Simulation summary

Sr4PtO6 (space group R-3c), -2% uniaxial strain along [1-100] by SevenNet-0 (machine-learned potential) → V/N 15.2 A^3/atom; vs measured: unstrained Sr4PtO6 (R-3c): volume 14.81 Å³/atom (diffraction)
Ga5AlN6 (space group Cm), at 2.5 GPa by PBE → V/N 11.4 A^3/atom
NaAuRe2O8 (space group I-4), at 1.5 GPa by PBEsol → V/N 13.2 A^3/atom
ordered Sn₀.₁₂₅Si₀.₈₇₅ (space group Amm2) by WC → V/N 21.6 A^3/atom
NbRu₆Ta₅ (space group C2/m), at 6 GPa by r2SCAN → V/N 15.5 A^3/atom
NbWTi2O8 (space group Pm), -1% biaxial strain in the (001) plane by PET-OMat-S (machine-learned potential) → V/N 11.4 A^3/atom
AlBe₃ (space group P-6m2) by r2SCAN (remark: doubtful: it relaxed to a cell whose proportions differ from the given one's by over 8%) → V/N 10.7 A^3/atom
MnIrGa2 (space group P4/mmm), +0.5% uniaxial strain along [100] by PET-OMat-S (machine-learned potential) → V/N 14.1 A^3/atom
ordered Hg₀.₅Zn₀.₅S₀.₅Se₀.₅ (space group P3m1), -1% biaxial strain in the (11-20) plane by PBEsol → V/N 23.6 A^3/atom
NiPt (space group R-3m) by PET-OMat-S (machine-learned potential) → V/N 13.5 A^3/atom
Ba3Mn2O5F2 (space group I4/mmm) by PBE+U → V/N 15.4 A^3/atom
Si₄TaV₂Zr (space group Pmmm) by MACE-MPA-0 (machine-learned potential) → V/N 14.8 A^3/atom
BaBeSe2 (space group P3m1) by LDA → V/N 27.4 A^3/atom
3C-carborundum (space group F-43m), +1.2% uniaxial strain along [001] by GFN1-xTB (tight binding) → V/N 11.3 A^3/atom; vs measured: unstrained SiC (F-43m): volume 10.35 Å³/atom (diffraction)
MnZn₆ (space group Cmmm) by MS2 → V/N 14.6 A^3/atom
CdSe₃Zn₂ (space group P6₃mc) by PBE → V/N 25.8 A^3/atom
HfZr2NbN4 (space group R3m) by PBEsol → V/N 11.3 A^3/atom
tetragonal BaTiO3 (space group P4mm) by CHGNet 0.3.0+D3(BJ) (machine-learned potential) → V/N 13.1 A^3/atom; vs measured: volume 12.86 Å³/atom (diffraction)
CaBaHfZrO6 (space group Pm), +3% uniaxial strain along [100] by PBEsol → V/N 14.1 A^3/atom
4H-germanium (space group P6₃/mmc) by Tersoff (force field) → V/N 22.6 A^3/atom; vs measured: Ge (Fd-3m): volume 22.64 Å³/atom (298 K, diffraction)
PdAl2 (space group Fm-3m) by TPSS → V/N 17.2 A^3/atom
TaVO5 (space group Pm) by PET-MAD-S 1.6 (machine-learned potential) → V/N 12.5 A^3/atom; vs measured: TaVO5 (Pnma): volume 16.19 Å³/atom (diffraction)
CsRbSnI6 (space group F-43m) by PBEsol → V/N 42.4 A^3/atom
RuSe2 (space group Pnnm) by PET-MAD-S 1.6 (machine-learned potential) → V/N 18.4 A^3/atom; vs measured: RuSe2 (Pa-3): volume 17.42 Å³/atom (diffraction)